NaLiHSiB3O8 (space group P21/c)
functional: HSE06+D3
unit-cell parameter a: 6.700 Å
lattice parameter b: 13.711 Å
length of lattice vector c: 7.616 Å
∠(a, c): 124.11 °

CaV2O6 (space group C2/m), on the r2SCAN structure
functional: PBEsol-1/2
theoretical E_g: 3.8 eV

pyrite FeS₂
functional: OFR2
longitudinal sound speed c_l: 8.35 km/s
transverse sound velocity v_t: 5.29 km/s
Debye temperature (Θ_D): 733 K
experiment: longitudinal speed of sound 8000 m/s (pyrite, average for the mineral), transverse speed of sound 5.05 km/s (pyrite, mean value for mineral), Debye temperature 645 K (from Debye-type fit to thermal expansion)

hemimorphite (Zn₄Si₂O₇(OH)₂·H₂O)
functional: hybrid DFT (HSE06)
theoretical smallest valence-to-conduction band separation at the same k-point: 5.42 eV

tetragonal As2 Zn3 (space group #137)
functional: HSEsol
unit-cell parameter a: 8.285 Å
length of lattice vector c: 11.650 Å
experiment: a = 8.316, c = 11.76 Å (Zn3P2 type)

chalcocyanite (CuSO₄)
functional: DFT (PBEsol)
optical permittivity ε_opt: 8.36

orthorhombic Ba2 Cu4 O8 Y1 (space group #65)
functional: revPBE+D3
ΔE_f: -1.6 eV/atom

cubic B1 N1 (space group #216)
functional: rev-vdW-DF2
incompressibility: 376 GPa
experiment: bulk modulus 400 GPa (zinc blende, Brillouin scattering)

monoclinic Ba2 O8 V2 Zn1 (space group #14)
functional: LAK
unit-cell parameter a: 7.976 Å
lattice parameter b: 16.340 Å
length of lattice vector c: 6.214 Å
∠(a, c): 90.42 °

monoclinic O5 Sb2 (space group #15)
functional: HSEsol
volume per atom: 11 Å³ per atom
experiment: volume 11.37 Å³/atom (diffraction)

B1 BaO
functional: DFT (PBEsol)
unit-cell parameter a: 5.490 Å
experiment: a = 5.52 Å (sodium chloride structure, 298 K)

rhombohedral Bi2 Mn1 Te4 (space group #166)
functional: optB88-vdW
unit-cell parameter a: 4.349 Å
length of lattice vector c: 41.450 Å
experiment: a = 4.331, c = 40.915 Å (powder X-ray diffraction refinement)

L12 ScAl₃ (space group #221)
functional: B3LYP
incompressibility: 84 GPa
experiment: bulk modulus 99 GPa (L1_2, 298 K)

FeO (space group Fm-3m)
functional: rVV10
ΔE_f: -1.0 eV/atom
experiment: formation enthalpy -266.52 kJ/mol (298 K)

triclinic Mo1 O4 Zn1 (space group #2)
functional: revPBE
ΔE_f: -1.7 eV/atom
experiment: formation enthalpy -1139.7 kJ/mol, or -1.9687 eV/atom

Y₃Al₅O₁₂ garnet
functional: LAK
ΔE_f: -3.6 eV/atom
experiment: formation enthalpy -7177 kJ/mol (298 K, calorimetry)